First-principles data

Experiment gives CdSe (P63mc) a bulk modulus of 55 GPa. r²SCAN+rVV10 predicts that zincblende CdSe has a bulk modulus of 54 GPa.
revTPSS gives Cr3Si-type Mo3Si a bulk modulus of 270 GPa.
Experiment gives Al2Be3Si6O18 (P6/mcc) a bulk modulus of 170 GPa (beryl, single crystal, isothermal, single-crystal XRD compression). PBE gives Al2Be3Si6O18 (P6/mcc, No. 192) a bulk modulus of 169 GPa.
In the lab, GaAgS2 (I-42d) shows a bulk modulus of 66.8 GPa. vdW-DF-cx predicts that chalcopyrite GaAgS2 has a bulk modulus of 69 GPa.
As measured, Sr(NO3)2 (Pa-3) has a bulk modulus of 33.66 GPa (293 K, from ultrasonic elastic constants). vdW-DF3-opt2 predicts that Sr(NO3)2 (Pa-3) has a bulk modulus of 38 GPa.
In the lab, NiKF3 (Pm-3m) shows a bulk modulus of 85.07 GPa (perovskite, 298 K, adiabatic, ultrasonic pulse). B3LYP gives perovskite NiKF3 (Pm-3m, No. 221) a bulk modulus of 79 GPa.
In the lab, Re (P63/mmc) shows a bulk modulus of 360 GPa (hexagonal close-packed, ultrasonic). HSEsol gives hcp Re (P6_3/mmc, No. 194) a bulk modulus of 422 GPa.
When LiH (Fm-3m) is measured, the bulk modulus is 31.5 GPa (single crystal, 298 K, 7Li isotope, adiabatic). r2SCAN gives NaCl-type LiH a bulk modulus of 36 GPa.
Measurements on NiO (Fm-3m) find a bulk modulus of 205 GPa. AM05 predicts that NiO (Fm-3m) has a bulk modulus of 220 GPa.
Experimentally, La3S4 (I-43d) has a bulk modulus of 71.3 GPa (experimental value quoted in Table 1). revPBE+D3 gives La3S4 (I-43d, No. 220) a bulk modulus of 83 GPa.
Measurements on Al2Y (Fd-3m) find a bulk modulus of 80 GPa. vdW-DF3-opt2 predicts that Al2Y (Fd-3m, No. 227) has a bulk modulus of 83 GPa.
Experiment gives CoSb3 (Im-3) a bulk modulus of 90 GPa (skutterudite, 298 K, 99% dense). optB86b-vdW predicts that skutterudite CoSb3 has a bulk modulus of 89 GPa.